Simulation summary

formula & symmetry & experiment & theory & mean atomic volume [Å^3/atom] \\
\hline
Cs2AgInCl6 double perovskite & Fm-3m & volume 28.68 Å³/atom (213 K, diffraction) & BEEF-vdW & 32 \\
mullite-type Bi2Fe4O9 & - & volume 13.43 Å³/atom (diffraction) & PBE+U & 14 \\
δ-TiH2 & Fm-3m, no. 225 & volume 7.42 Å³/atom (diffraction) & PBE0 & 7 \\
C14 ZrAl2 & P63/mmc, no. 194 & - & HSE06 & 18 \\
orthorhombic CaBr2 & - & volume 32.74 Å³/atom (diffraction) & r²SCAN & 33 \\
Pt5Se4 & P21/c, no. 14 & volume 18.35 Å³/atom (diffraction) & B3LYP & 20 \\
BaV2O5(SeO3) & Pnma, no. 62 & volume 14.02 Å³/atom (296 K, diffraction) & BEEF-vdW & 15 \\
famatinite-type Cu3SbSe4 & - & volume 22.59 Å³/atom (diffraction) & B3LYP & 24 \\
La3CuGeSe7 & P63 & volume 25.46 Å³/atom (diffraction) & PBEsol & 25 \\
rock-salt AgF & Fm-3m, no. 225 & volume 14.89 Å³/atom (diffraction) & PET-OMat (a learned potential that was trained on PBE), at its own relaxed structure and not DFT's & 16 \\
Hg2SO4 & P2/c, no. 13 & volume 16.61 Å³/atom (diffraction) & PBEsol & 17 \\
α-ZrSi & Pnma, no. 62 & volume 17.41 Å³/atom (diffraction) & BEEF-vdW & 18 \\
Cr3B4 & Immm, no. 71 & volume 8.20 Å³/atom (diffraction) & PBEsol & 8 \\
LaAu & Pnma & - & PET-MAD (a learned potential that was trained on r2SCAN), at its own relaxed structure and not DFT's & 27 \\
V2C & Pbcn & volume 10.99 Å³/atom (diffraction) & OFR2 & 11 \\
Cs2AgF4 & Cmce & Cs2AgF4 (I4/mmm): volume 21.27 Å³/atom (diffraction) & vdW-DF2 & 23 \\
Ba5Nb4O15 & P-3m1 & volume 14.28 Å³/atom (298 K, diffraction) & vdW-DF-cx & 14 \\
CeRh3 & Pm-3m, no. 221 & volume 16.28 Å³/atom (diffraction) & RPBE & 17 \\
KYbSiS4 & P21, no. 4 & volume 24.10 Å³/atom (298 K, diffraction) & r²SCAN & 25 \\
BN & F-43m, no. 216 & volume 5.91 Å³/atom (diffraction) & PBE+D3 & 6 \\
hexagonal LaBr3 & P63/m, no. 176 & volume 30.98 Å³/atom (diffraction) & r²SCAN & 32 \\
LiCuVO4 & Imma, no. 74 & volume 10.26 Å³/atom (diffraction) & r²SCAN & 10 \\
NaSmP2S6 & P21/c & volume 21.80 Å³/atom (diffraction) & PBE+D3 & 21 \\
orthorhombic PtSi & Pnma & volume 14.95 Å³/atom (diffraction) & r²SCAN & 15 \\